Q: What does r²SCAN give for the (112) surface of SrZnIn₃ (I4mm, No. 107) (remark: on the Zn side of (112), N next to Sr and Zn, H to In, Sr and Zn)?
A: The energy of NH3's fragments side by side in r2SCAN is -0.51 eV.

Task: estimate the r²SCAN result for the (101̄) surface of Cu₂ZnSnTe₃Se (Cm, No. 8).
Answer: surface energy 0.38 J/m2

Q: What does r²SCAN give for a neutral Ca-site vacancy in Ca₃HoPd₄ (Im3̄m, No. 229) (remark: 4f moments left out)?
A: The change of the net moment by a vacancy is 0.00 μB.

Task: estimate the r²SCAN+U ΔSCF, scaled to measurement result for K2Sr3Br8 (C2).
Answer: energy of Ce³⁺'s lowest 4f-5d absorption 3.37 eV and energy of Ce³⁺'s 5d-4f emission 3.25 eV

Q: What does r²SCAN give for Sc₄N₂S₃ (C2/m, No. 12)?
A: The energy of formation is -2.15 eV/atom.

Q: What does HSE give for Ga₂SbP (I4̄2d, No. 122)?
A: The computed band gap is 1.60 eV.

Q: What does HSE give for Gd₄Si₂O₇Se₃ (I4₁/amd, No. 141)?
A: The computed band gap is 3.07 eV.

Task: estimate the GGA-PBEsol result for Ta₃Ga₂N (P4₁32, No. 213).
Answer: bulk modulus 229 GPa

Q: What does r²SCAN give for the (130) surface of Ni₅Pd₂ (Ibam, No. 72)?
A: The surface energy is 1.74 J/m2.

Task: estimate the GGA-PBEsol result for the (100) surface of HfTi₃C₄ (Pm3̄m, No. 221).
Answer: surface energy 1.85 J/m2

Q: What does r²SCAN give for a dilute La dopant in Ti₂CN (R3̄m, No. 166)?
A: The heat of solution of La is 3.97 eV, the heat of solution of La at saturation is 5.15 eV and the change of volume by one atom of La is 18.1 Å³.

Task: estimate the r²SCAN+U result for NiTeO₄ (P2₁/c, No. 14).
Answer: bulk modulus 164 GPa

Q: What does r²SCAN+rVV10 give for BaInSb (P3m1, No. 156)?
A: The shear modulus is 17 GPa and the Young's modulus is 44 GPa.

Task: estimate the r²SCAN result for Zr6Nb2O17 (C2).
Answer: computed band gap 3.38 eV

Q: What does r²SCAN give for CaMg₂Pt (Cmcm, No. 63)?
A: The net moment is 0.00 μB/atom.

Task: estimate the r²SCAN result for the (202̄1) surface of Nb₂Mn₃Al (P6₃/mmc, No. 194).
Answer: surface energy 2.28 J/m2

Task: estimate the r²SCAN result for the (100) surface of Ca₃Ir₄Ge₄ (I4̄3m, No. 217).
Answer: surface energy 1.38 J/m2

Task: estimate the DD-r²SCANH with spin-orbit coupling result for AgCu₂PS₄ (Pmn2₁, No. 31).
Answer: computed band gap 2.48 eV

Task: estimate the r²SCAN result for Ca₄AlZr₄Ge₇O₂₈ (P1, No. 1).
Answer: volume 13.5 Å³/atom

Experiment gives NiWO4 (P2/c) a volume of 10.65 Å³/atom (diffraction).
Q: What does r²SCAN+rVV10 give for monoclinic NiWO₄?
A: The volume is 10.5 Å³/atom.

Q: What does r²SCAN give for TiMnAs2 (P-3m1)?
A: The bulk modulus is 90 GPa.

Task: estimate the r²SCAN result for the (130) surface of Mg₃RhIn (Cmcm, No. 63).
Answer: work function 3.83 eV

Q: What does r²SCAN give for LiMgF3 (R3c)?
A: The computed band gap is 8.75 eV.

Q: What does r²SCAN+rVV10 give for Nb₂PtAl₃ (P6₃/mmc, No. 194)?
A: The energy of formation is -0.76 eV/atom.

Task: estimate the RPBE result for HfZr5C4 (C2/m) (compare: mixture).
Answer: volume in RPBE 15.80 Å³ per atom and formation energy in RPBE -0.696 eV per atom

Q: What does r²SCAN give for the (010) surface of TaSn₂ (Fddd, No. 70)?
A: The surface energy is 1.22 J/m2.

Task: estimate the r²SCAN result for the (211) surface of Sc₂MgGa₂ (P4/mbm, No. 127).
Answer: work function 3.86 eV

Q: What does r²SCAN+rVV10 give for CdZnPb₂Sb₄ (I4̄, No. 82)?
A: The net moment is 0.00 μB/atom.

Task: estimate the RPBE result for the (210) surface of TaCoB₂ (Pnma, No. 62) (remark: on (210), next to B, Co and Ta, at a higher saddle than the lowest, with the bond at 1.82 Å).
Answer: transition-state energy for splitting N2 in RPBE 0.49 eV

Task: estimate the an optimally tuned hybrid (PBE-based) result for chalcopyrite-type CuPN₂.
Answer: tuned share of exact exchange at short range 28.1 % and spread of the Wannier function that it's tuned on 2.11 Å²

Q: What does r²SCANh give for Zn₁₆Si₁₅CAs₁₆P₁₆ (C2, No. 5)?
A: The computed band gap with spin-orbit coupling is 1.81 eV, the density is 4.17 g/cm³ and the energy above competing phases is 55 meV/atom.

Q: What does r²SCAN give for the (10-10) surface of V2GaN (P63/mmc)?
A: The work function is 3.92 eV.